Computed values

Within PW91, In2PAs (Cm, #8) (remark: doubtful: it includes the strain energy of another functional's geometry) is found to have a ΔHf of -0.2 eV per atom.

A neutral vacancy on the Zn sublattice (site 1 of 5) in ZnS (Cm, #8) (30-atom cell) was studied in PBE+D3 (remark: doubtful), where its net μ_spin per cell equals 0.142 μB and its largest atomic spin magnetic moment equals 0.051 μB.

The (010) surface of Ta2VC3 (C2/c, #15) (13.9 Å film) was studied in SevenNet-0 (machine-learned potential), where its specific surface energy equals 2.7 J m-2.

AgHF2 (R-3m, #166) was studied in vdW-DF2, where its atomic volume equals 15 Å³ per atom.

A neutral vacancy on the N sublattice in spinel Sn3N4 (Fd-3m, #227) (28-atom cell, Sn-rich) was studied in PBEsol, where its ΔEf equals 1.5 eV.

Neutral Se on the C site in Zr2CSe (R-3m, #166) (28-atom cell) was studied in PBE, where its near-Fermi-level density of states (DOS, window half-width ≈ 0.4 eV) equals 0.418 states/eV per atom.

Within PBE, the (10-10) surface of alpha-NiS (P63/mmc, #194) (11.9 Å film) is found to have a near-Fermi-level density of states (DOS, window half-width ≈ 0.2 eV) of 0.728 states/eV per atom.

Within PBE, BiSeI (Pnma) is found to have a cell parameter a of 8.806 Å, a unit cell dimension b of 4.252 Å, a lattice parameter c of 12.07 Å, a mass density of 6.098 g/cm3, a mean NN distance of 2.913 Å and a smallest interatomic separation of 2.745 Å. Measurements on BiSeI (Pnma) find a = 8.707, b = 4.22, c = 10.584 Å (on the paper's own axes) and a density of 7.16 g/cm³ (298 K, X-ray).

Sb4SeS2Te3 (Cm, #8) was studied in PBEsol (remark: doubtful: the cell and its end members may not have kept one structure), where its excess enthalpy over a mechanical mixture of Cm Sb4S3Te3 and Cm Sb4Se3Te3 equals 11.08 meV per atom.

Within r2SCAN, a sheet of GeCrTe3 (R-3, #148) (2 layers) is found to have an E_vac − E_VBM of 5.1 eV.

Cs3RbSe6 (Cm) was studied in PBE, where its me* equals 0.52 mₑ.

The (110) surface of In4AlN5 (C2/m, #12) (9.1 Å film) was studied in PBEsol, where its work function Φ equals 4.7 eV.